Calculated properties

formula  symmetry  case  method  result  experiment
MgSnO2  Pmmn  -  DFT-r2SCAN  hole mass (harmonic mean over directions) 0.757 m_e  -
GaAl2Sb3  P3m1  P3m1 configuration, 33% heteroatomic pairs  r²SCANh  calculated smallest direct gap 1.140 eV  -
Pd6NiBi  P4/mmm  -  DFT-PBEsol  elastic constant C13 159.1 GPa; elastic constant C33 189.7 GPa; elastic constant C44 66.41 GPa; largest spin moment on one atom 0.730 μB; Poisson's ratio (Hill average) 0.389; longitudinal speed of sound in a polycrystal 4.295 km/s  -
sodium oxide (Na2O)  Pnma  -  DFT-PBEsol  volume 13 Å³/atom  Na2O (Fm-3m): volume = 14.25 Å³/atom (diffraction)
PuGe  Pnma  -  DFT (LDA)  calculated band gap 0.0 eV  -
C9H7N5  P-1  -  GW (G0W0 from r²SCAN)  calculated band gap 6.4 eV  -
LiZnCdGaSe4  I-4  under biaxial strain of +2.25% in the (110) plane, other dimensions fixed  DFT-HSE06  mean distance to the nearest neighbour 2.499 Å; shortest distance from Li to its first shell of neighbours 2.604 Å; longest distance from Li to its first shell of neighbours 2.633 Å  -
Cd2Mg6S5Te3  P3m1  -  B3LYP  calculated band gap 1.7 eV  -
aluminum (Al)  Fm-3m  -  DFT-HSE06  volume 16 Å³/atom  volume = 16.60 Å³/atom (diffraction)
SrCa2In2As4  P-1  C2/m ordered phase  B3PW91  calculated band gap 1.2 eV  -
Co2NiAl4  R-3m  -  DFT (LDA)  volume 12 Å³/atom  -
C20H10Br8O4  P-1  -  HSE06+D3(BJ)  calculated band gap 3.1 eV  -